KAgZn3O4 in Cm, +1.6% (010) biaxial strain by DFT-PBEsol => volume 13.5 A^3/atom
InAu2Sb in Pm by vdW-DF3-opt1 (remark: doubtful: it includes the strain energy of another functional's geometry) => formation energy from the elements -0.12 eV atom⁻¹
Sr2CN2ClBr in Cm by DFT-r2SCAN (remark: doubtful) => directionally averaged hole effective mass (harmonic mean) 1.958 m₀
In3GaAl2P6 in P3m1 by PET-MAD-S 1.6+D3(BJ) (machine-learned potential) => formation energy from the elements -0.47 eV atom⁻¹
MnIr3 in P4/mmm by MS1 (remark: not the ground state) => magnetic moment 0.00 μ_B/atom
Ba5Ta4O15 in P-3m1, +1.6% uniaxial strain along [1-100], other dimensions held by DFT-r2SCAN => E(ε) − E(0) 2.769 meV per atom, stress along the uniaxial loading direction (positive for tension) 3.766 GPa
Hf2OS in P63/mmc, at the lattice parameters of Hf2CS by DFT-r2SCAN => density of states N(E) averaged over approximately E_F ± 0.2 eV 0.796 states/eV per atom
TaNb2Au6In3 in Cmmm by DFT-r2SCAN (remark: without LO-TO splitting) => top zone-centre optical mode 188 1/cm
BaSiS3 in C2/m by SevenNet-0+D3(BJ) (machine-learned potential) => volume 24.9 A^3/atom
ordered Mg0.5Zn0.5S0.5Se0.5 in Pmm2 by LAK => volume 23.3 A^3/atom
SrMn2Sb2 in P-3m1 by DFT-r2SCAN (remark: not the ground state; doubtful: it relaxed to a cell whose proportions differ from the given one's by over 8%) => density of states N(E) averaged over approximately E_F ± 0.2 eV 0.247 states/eV per atom, spin polarization around the Fermi energy -59.27 %, maximum site-projected spin moment 4.406 Bohr magnetons
LuCoC2 in Amm2, +0.75% shear strain between [001] and [010] by DFT-HSE06 (remark: doubtful: the differences between the cells may be largely numerical noise or rounding; without LO-TO splitting) => top zone-centre optical mode 1384 1/cm
CaCP2 in R-3m by PET-MAD-S 1.6 (machine-learned potential) => C44 2.72 GPa, ν_VRH 0.415, polycrystalline longitudinal elastic wave velocity v_l 4.859 km s⁻¹, aggregate shear-wave velocity V_S 1.853 km s⁻¹, elastic Debye temperature θ_D 209.2 K
Ga3NP2 in C222, at the lattice parameters of Al3NP2 by B3PW91 => calculated E_g 1.37 eV
C54-TiSi2, uniaxially strained by -2.4% along [100] by rSCAN => density of states N(E) averaged over approximately E_F ± 0.2 eV 0.350 states/eV per atom
NaRa2O6Br in Fm-3m, -1.5% (001) biaxial strain by DFT-HSE06 => volume 14.3 A^3/atom
Ti2VAlN2 in Imm2 by DFT-r2SCAN => calculated E_g 0.00 eV
TiHf3SSe7 in P3m1 by DFT (LDA) => formation energy from the elements -1.32 eV atom⁻¹
InAlBP3 in P3m1 by DFT-HSE06 => aggregate shear-wave velocity V_S 3.740 km s⁻¹, elastic Debye temperature θ_D 463.8 K
RbYTe2 in R-3m by HLE17 => effective mass of electrons 0.71 m₀
inverse Heusler Mn2RuSn by DFT-r2SCAN => density of states N(E) averaged over approximately E_F ± 0.2 eV 0.304 states/eV per atom, mean Fermi velocity ⟨v_F⟩ 5.086 10⁵ m/s, spin polarization around the Fermi energy 75.65 %, maximum site-projected spin moment 4.006 Bohr magnetons
Pt in Fm-3m, +3% uniaxial strain along [001] by DFT-r2SCAN => ρ 21.06 g/cm^3, mean nearest-neighbor separation 2.754 angstrom, shortest Pt nearest-neighbour distance 2.754 angstrom, distance from Pt to its farthest first-shell neighbor 2.812 angstrom, average lateral strain -1.154 %; vs experiment: unstrained Pt (native platinum, Fm-3m): density 21.45 g/cm³
Hf3N4 in R-3m by GW (G₀W₀@HSE06) => calculated E_g (direct) 2.401 eV; vs experiment: Hf3N4 (I-43d): band gap 2.05 eV (soft X-ray absorption and emission spectroscopy)
Pt3Cd in Pm-3m, +0.8% (001) biaxial strain by DFT-r2SCAN => ρ 17.97 g/cm^3, mean nearest-neighbor separation 2.826 angstrom, shortest Pt nearest-neighbour distance 2.826 angstrom, distance from Pt to its farthest first-shell neighbor 2.854 angstrom, strain component in the direction normal to (001) -1.137 %